First-principles data

PBEsol+DMFT at 600 K, paramagnetic run on TaTc2O9 (P-3m1) finished: m*/m_DFT from DMFT = 1.13, linear specific-heat coefficient γ (DMFT, per f.u.) = 24.5 mJ/(mol K²), maximum root-mean-square z component of the instantaneous local moment in DMFT = 1.75 μ_B, maximum persistent local moment μ_loc (one Cartesian component, paramagnetic DMFT) = 0.29 μ_B, DMFT spectral gap in the paramagnetic state = 0.0 eV
r²SCAN+U+rVV10 run on LiCrSi2O6 (C2/c) finished: largest local moment = 2.39 μ_B, magnetisation μ_0M = 0.00 T, energy of the lowest non-ferromagnetic order relative to the ferromagnetic state = -1 meV per magnetic atom; vs observed: LiCrSi2O6 (P21/c): ordered moment = 2.06 μB (for Cr, by neutron diffraction)
r²SCAN+U run on MnAuF3 (P1) (remark: the magnetic order is undecided) finished: largest local moment = 4.19 μ_B, magnetisation μ_0M = 0.05 T, Fermi-level spin polarization magnitude = 1 %, energy of the lowest non-ferromagnetic order relative to the ferromagnetic state = -1 meV per magnetic atom
r2SCAN run on Y2TaO5 (C2/m) finished: average volume per atom = 13.6 Å3/atom
r²SCAN+rVV10 run on Ag2GaIO6 (R-3) finished: net magnetic moment μ = 0.00 μB per atom
r²SCAN+rVV10 run on Nb2Ni3P4 (P-3m1) finished: volumetric mass density = 6.31 g/cm3, decomposition energy (negative if stable) = 60 meV per atom, cohesive energy (E_coh) = 5.46 eV atom⁻¹, DOS at E_F = 0.58 per eV per atom
r²SCAN+rVV10 run on NaBiTc2O6 (Pmn21), (011) face finished: surface formation energy = 1.23 J/m2
PBEsol run on VCu (Pbcm) finished: enthalpy of formation = 0.02 eV atom⁻¹
r2SCAN run on Ni2Pd6Te (Cmmm) (remark: the magnetic order is undecided) finished: largest local moment = 1.12 μ_B, magnetisation μ_0M = 0.22 T, Fermi-level spin polarization magnitude = 35 %
r²SCAN+U run on Sc2SnO5 (Pnma), non-spin-polarized finished: enthalpy of formation = -3.04 eV atom⁻¹
r2SCAN run on W4CrCo6Si (R-3m) (remark: the magnetic order is undecided) finished: net magnetic moment μ = 0.00 μB per atom
r2SCAN run on GaTiN2 (P3m1) finished: average volume per atom = 10.4 Å3/atom
r2SCAN run on AuGaZrO4 (P-1) finished: enthalpy of formation = -2.25 eV atom⁻¹
r2SCAN run on MgBe8P6 (P2/m) finished: bulk modulus B_0 = 92 GPa
r2SCAN run on Mg2FePdGe2 (P4/nmm) (remark: the magnetic order is undecided) finished: largest local moment = 2.85 μ_B, Fermi-level spin polarization magnitude = 16 %
r2SCAN run on Ti13Ga3B20 (Pmmm) finished: average volume per atom = 9.6 Å3/atom